When orthorhombic CuKO₂ (space group Cmcm, no. 63) is calculated with r2SCANh, the volume is 17.1 Å3/atom. Experimentally, it has a volume of 17.39 Å³/atom (diffraction). When tetragonal MnLaNaH₇ (space group P4̄2₁m, no. 113) is calculated with GGA-PBEsol, the density ρ is 3.79 g/cc. When monoclinic GdBO₃ (space group P2₁/c, no. 14) is calculated with GGA-PBE, the density ρ is 7.03 g/cc and the cohesive energy per atom is 6.72 eV atom⁻¹. When cubic Lu₂CaO₄ (space group Fd3̄m, no. 227) is calculated with HSE06, the computed smallest direct band-gap energy E_g,dir is 5.53 eV. When triclinic Mo₄Au₃F₃₂ (space group P1̄, no. 2) is calculated with r2SCAN+U, the volume is 18.9 Å3/atom. We ran r2SCAN+U on trigonal NiCoTe₂O₆ (space group P3, no. 143) and found that its net spin moment is 0.00 μB per atom. When tetragonal Pa₂GeAs₂ (space group P4/nmm, no. 129) is calculated with GGA-PBEsol, the net spin moment is 0.00 μB per atom. When spinel ZnLi₂Cl₄ is calculated with GGA-PBE, the volume is 20.2 Å3/atom. Experimentally, it has a volume of 19.77 Å³/atom (diffraction). We ran HSE06 on Na3VO4 (space group P-43m) and found that its computed band gap is 5.61 eV. When triclinic NaRbCsAs₇ (space group P1, no. 1) is calculated with r²SCAN, the net spin moment is 0.00 μB per atom. We ran r²SCAN on tetragonal YLiO₂ and found that its density ρ is 4.16 g/cc. Measurements on YLiO2 (phase not stated) find a density of 4.12 g/cm³. We ran rev-vdW-DF2 on monoclinic SbI (space group C2/m, no. 12) and found that its ΔH_f is -0.19 eV atom⁻¹.